DFT results

DFT (PBEsol) run on beta-manganese(IV) oxide, +1.5% biaxial strain in the (001) plane finished: atomic volume = 9.2 A^3/atom; vs experiment: unstrained MnO2 (P42/mnm): volume = 9.25 Å³/atom (diffraction)